WSSe (P3̄m1), nanosheet, thickness of 2 layers
functional: GGA-PBE
VBM depth below vacuum: 4.4 eV

CsSnI₂Br perovskite (P4/mmm)
functional: PET-OMat-S (machine-learned potential)
Debye temperature derived from elastic moduli: 125.5 K

Bi₂Sb₄Te₉ (P1̄), Se-for-Te substitution (Se_Te) (site 3 of 5), 1 out of 18
functional: LDA
remark: doubtful: it includes the strain energy of another functional's geometry
substitutional energy: -0.2 eV

HfSnO₄ (P2/c)
functional: r²SCAN
remark: doubtful: it includes the strain energy of another functional's geometry
ΔHf: -2.8 eV per atom

Ga₂Te₅ (I4/m)
functional: r²SCAN
remark: doubtful: it includes the strain energy of another functional's geometry
ΔHf: -0.3 eV per atom

PbBr₂ (Cmce)
functional: rev-vdW-DF2
remark: doubtful: a label or description may not fit the structure that was computed
mean atomic volume: 36 Å³ per atom
experiment: PbBr2 (Pnma): volume 30.32 Å³/atom (diffraction)

MnNiP (Pnma)
functional: LDA
calculated E_gap: 0.0 eV

ThReB4 (Cmmm), Fe substituting for Re, 1 in 4
functional: r²SCAN
density of electronic states g(E) within roughly 0.4 eV on either side of the Fermi level: 0.238 states/eV per atom
spin polarization near the Fermi level: -6.42 %
total spin moment per cell: 2.666 Bohr magnetons
largest atomic spin magnetic moment: 2.555 Bohr magnetons

WCrSi₄ (Cmmm)
functional: LDA
calculated E_gap: 0.0 eV

δ-AuSn
functional: PET-OMat-S (machine-learned potential)
mean atomic volume: 24 Å³ per atom
experiment: volume 22.35 Å³/atom (diffraction)

TiO2 (Pnma), (001) surface, 13.5 Å film
functional: GGA-PBEsol
calculated Eg (direct): 2.794 eV
experiment: bulk TiO2 (anatase, I41/amd): smallest direct gap 3.98 eV (experiment quoted from earlier work)

WMoS₃Se (Cm)
functional: vdW-DF-cx
reciprocal of the direction-averaged inverse hole effective mass: 0.722 m0